Calculations on YNiGa<sub>2</sub> in Cmcm, #63 with r2SCAN yield a mean absorption of a small sphere in water from 700 to 1350 nm of 6.3 μm² per μm³ and a mean absorption of a small sphere in water from 400 to 700 nm of 23.4 μm² per μm³.

With r2SCAN+rVV10, we obtain for Li<sub>3</sub>B<sub>4</sub>N<sub>5</sub> in Cm, #8 a volume of 8.8 Å³ per atom.

With r2SCAN with spin-orbit coupling, we obtain for wurtzite InAs in P6<sub>3</sub>mc, #186 a share of the conduction edge's spins on one axis in r2SCAN of 50 %, a spin splitting at the conduction edge in r2SCAN of 7 meV, a spin splitting at the valence edge in r2SCAN of 0.000 meV, a Rashba coefficient of the conduction edge in r2SCAN of 1.62 eV Å and a Rashba coefficient of the valence edge in r2SCAN of 0.33 eV Å.

Calculations on K2RbAs in Fm-3m (temperature: 600, doping: 21) with a relaxation time of 10 fs in r2SCAN yield a peak power factor with electrons at 600 K for 10 fs of 4.6 μW/(cm K²) and a peak power factor with holes at 600 K for 10 fs of 71.7 μW/(cm K²).

Calculations on Ba<sub>2</sub>Sb in I4/mmm, #139 with r2SCAN yield a formation energy of -1.09 eV per atom.

With HSE06, we obtain for scheelite-type NaLaMo<sub>2</sub>O<sub>8</sub> in I-4, #82 a calculated band gap of 4.99 eV.

Calculations on Rb2LiScCl6 in Fm-3m with r2SCAN yield a density of 2.81 g/cm³, an energy above competing phases of -13 meV/atom and a cohesive energy of 3.85 eV/atom.

With r2SCAN, we obtain for PaZrTc2 in Fm-3m a calculated band gap of 0.00 eV.

With rev-vdW-DF2, we obtain for chalcopyrite BeCN<sub>2</sub> in I-42d, #122 a density of 3.31 g/cm³.

Calculations on Lu<sub>3</sub>Si<sub>3</sub>B<sub>2</sub>H in P-62m, #189 with phonons alone in r2SCAN, at 300 K yield a mean free path of electrons at 300 K in r2SCAN of 6.3 nm.

Calculations on SrBiS<sub>2</sub>Br in Pnma, #62 with r2SCAN+rVV10 yield a magnetic moment of 0.00 μB per atom.

With r2SCAN with spin-orbit coupling, we obtain for Tl<sub>2</sub>HgI<sub>4</sub> in I-4, #82 a spin splitting at the valence edge in r2SCAN of 199 meV, a spin splitting at the conduction edge in r2SCAN of 58 meV and a valley splitting of the valence edge in r2SCAN of 199 meV.

Calculations on Na<sub>2</sub>VO<sub>2</sub>N in Cmc2<sub>1</sub>, #36 with HSE06 yield a calculated least direct gap of 3.61 eV.

Calculations on Li<sub>3</sub>Bi<sub>3</sub>Se<sub>2</sub>S<sub>4</sub> in C2/m, #12 with r2SCAN yield an electronic permittivity of 12.48.

Calculations on NaTe<sub>2</sub>O<sub>6</sub> in P1, #1 with r2SCAN yield a magnetic moment of 0.00 μB per atom.

With r2SCAN+rVV10, we obtain for Na<sub>2</sub>(NO<sub>3</sub>)(OH) in P1, #1 an energy above competing phases of 26 meV/atom.

Experiment gives CaNb2O6 (Pbcn) a volume of 12.41 Å³/atom (diffraction). With r2SCAN+rVV10, we obtain for CaNb2O6 in Pbcn a volume of 12.4 Å³ per atom.

With a calculation of effective masses (r2SCAN on HSE06's structure, without spin-orbit coupling), we obtain for WCdBa2O6 in P-3m1 a hole mass in the lightest direction of 2.93 mₑ, a hole mass in the heaviest direction of 7.23 mₑ, a holes' distance to the next band at their edge of 0.12 eV, an electrons' least distance to the next band, among the states near their edge of 0.59 eV and a holes' least distance to the next band, among the states near their edge of 0.00 eV.

With r2SCAN, we obtain for MgPt<sub>7</sub> in Fm-3m, #225 a magnetic moment of 0.00 μB per atom.

Calculations on Sr<sub>2</sub>ZnWO<sub>6</sub> in I4/m, #87 with r2SCAN yield a Fröhlich coupling α of the electrons of 4.15, a binding of the electrons' large polaron of 293.1 meV, a Fröhlich coupling α of the holes of 3.30, a binding of the holes' large polaron of 230.9 meV, an electronic permittivity behind the polarons of 4.40 and a static permittivity behind the polarons of 28.5.

Calculations on ilmenite-type NiMnO<sub>3</sub> with r2SCAN+U yield a formation energy of -1.66 eV per atom.

With HSE06, we obtain for SiNF in Pca2<sub>1</sub>, #29 a calculated least direct gap of 7.49 eV.

With r2SCAN, we obtain for WCrP<sub>2</sub> in P-6m2, #187 a formation energy of -0.44 eV per atom.

Calculations on Pb<sub>2</sub>InTe<sub>3</sub> in P-3m1, #164 with anisotropic Eliashberg theory in PBEsol yield a superconducting temperature by anisotropic Eliashberg theory of 4.5 K.

With HSE06, we obtain for Li2AgP in P63/mmc a formation energy of -0.55 eV per atom.

With r2SCAN, we obtain for RbAuBr<sub>4</sub> in P2<sub>1</sub>/c, #14 a calculated band gap of 1.73 eV.

Calculations on Ba3La9AsSe15 in R3 with r2SCAN+rVV10 yield a static dielectric constant of 20.2.

Calculations on Cs<sub>2</sub>AgCl<sub>4</sub> in I4/mmm, #139 with vdW-DF3-opt2 yield a density of 3.90 g/cm³, an energy above competing phases of 19 meV/atom and a states at Fermi level of 0.45 per eV per atom.

With r2SCAN+rVV10, we obtain for KMn2AuAs2 in I4mm a volume of 23.9 Å³ per atom.

With at 0 K, r2SCAN, we obtain for NaTiO(PO<sub>4</sub>) in Cc, #9 a largest clamped Pockels coefficient r of 56.11 pm/V, a clamped n³r in the best direction of 516.4 pm/V and a largest clamped n³r over the permittivity along the field of 17.15 pm/V.

With r2SCAN, we obtain for MgSc2O4 in Imma a formation energy of -3.53 eV per atom.

Calculations on L12 YTl<sub>3</sub> with r2SCAN, Reuss's bound at 300 K yield a Reuss bulk modulus at 300 K by r2SCAN of 49.2 GPa.